Simulation summary

tetragonal Nb2 Pt3 Ta1 (No. 123) / hybrid DFT (HSE06) / calculated band gap: 0.00 eV
cadmium(II) telluride / DFT (LDA) / hole mass (harmonic mean over directions): 0.129 m_e / shear modulus (Hill average): 15.03 GPa / Young's modulus (Hill average): 40.68 GPa / elastic constant C11: 58.36 GPa / elastic constant C12: 40.21 GPa / elastic constant C44: 21.07 GPa; vs experimental value: hole mass = 0.72 m_e, shear modulus = 14.2 GPa, Young's modulus = 36.5 GPa (polycrystal, 298 K, hot-pressed), C11 = 53.5 GPa (cubic), C12 = 36.5 GPa (cubic, single crystal, 300 K, ultrasonic or resonance frequency), C44 = 19.9 GPa (cubic, single crystal)
tetragonal ordered AlSb₀.₅As₀.₅ (No. 123), +1.2% strain applied along the [110] axis / hybrid DFT (HSE06) / volume: 21.0 Å³ per atom
rhombohedral Al3 Ga1 In1 Sb5 (No. 160) / DD-RSH-CAM / calculated smallest direct gap: 0.799 eV
SnGe (R-3m) / DFT (PBEsol) / volume: 28.8 Å³ per atom
orthorhombic ordered Zn₀.₅Cd₀.₅Te (No. 31) / hybrid DFT (HSE06) / calculated band gap: 1.92 eV
tetragonal As1 Au2 Cu1 Te4 (No. 121) / rVV10 / density of states within about 0.2 eV of the Fermi level: 0.504 states/eV per atom
orthorhombic bismuth orthophosphate (No. 63) / DFT (r2SCAN) / longest distance from O to its first shell of neighbours: 1.553 Å
AgBPbO4 (I-4) / DFT (r2SCAN) / density of states within about 0.2 eV of the Fermi level: 0.257 states/eV per atom
trigonal Cd1 Mg3 S8 Zn4 (No. 156) / SCAN+rVV10 (remark: doubtful: it includes the strain energy of another functional's geometry) / formation energy: -1.20 eV per atom
cubic Ag1 Pt1 Y2 (No. 225) / PET-OMAD-S (machine-learned potential) / formation energy: -0.79 eV per atom
tetragonal ordered Mg₀.₆Zn₀.₄Te (No. 119) / B1WC / calculated smallest direct gap: 2.502 eV
Fr2Ag5AuS4 (C2/m) / DFT (PBEsol) / transverse speed of sound in a polycrystal: 1.102 km/s / elastic Debye temperature: 116.3 K
cubic Co1 Mn2 Sn1 (No. 216) / TM / magnetic moment: 1.88 μB per atom; vs experimental value: saturation moment per atom = 0.745 μB (polycrystal, 5 K, SQUID)
tetragonal ordered In₀.₈Ga₀.₂N (No. 82) / PET-MAD-S 1.6 (machine-learned potential) / shear modulus (Hill average): 62.44 GPa / Young's modulus (Hill average): 164.0 GPa / elastic constant C11: 213.3 GPa / elastic constant C12: 101.8 GPa / elastic constant C13: 124.8 GPa / elastic constant C33: 190.9 GPa
hexagonal mercury monoxide, +4.5% biaxial strain parallel to (112̄0), zero out-of-plane strain / rVV10 / energy relative to the unstrained cell: 16.30 meV/atom / mean in-plane stress, positive in tension: 3.099 GPa
SrGaInS4 (P4/nbm) / DFT (r2SCAN) / lowest optical phonon at the zone centre (negative if imaginary): 49.97 cm⁻¹ / mean electronic relative permittivity: 5.015 / long-wavelength refractive index (mean over directions): 2.239 / birefringence (extraordinary less ordinary index): 0.270
triclinic ordered MoS₀.₅Se₁.₅ (No. 2) / rev-vdW-DF2 (remark: doubtful: it includes the strain energy of another functional's geometry) / formation energy: -0.63 eV per atom
orthorhombic scandium monogermanide (No. 63), strained +4.5% in shear between [001] and [100] / HISS / calculated band gap: 0.00 eV
orthorhombic Ag2 Al1 Ba2 (No. 71) / DFT (PBEsol) / formation energy: -0.24 eV per atom
tetragonal K3 Na4 Rb1 S4 (No. 107), strained +3.6% in shear between [100] and [001] / DFT (PBEsol) (remark: without LO-TO splitting) / highest zone-center phonon: 240 cm⁻¹
K2TeO3 (Cc) / DFT (r2SCAN) / hole mass (harmonic mean over directions): 2.845 m_e / shear modulus (Hill average): 12.81 GPa / Young's modulus (Hill average): 32.94 GPa / Poisson's ratio (Hill average): 0.285 / longitudinal speed of sound in a polycrystal: 3.484 km/s
HgMg3S3Te (R3m) / SevenNet-l3i5 (machine-learned potential) (remark: without LO-TO splitting) / highest zone-center phonon: 344 cm⁻¹
monoclinic Nb1 Ru4 V7 (No. 8) / MACE-MPA-0 (machine-learned potential) / bulk modulus: 259 GPa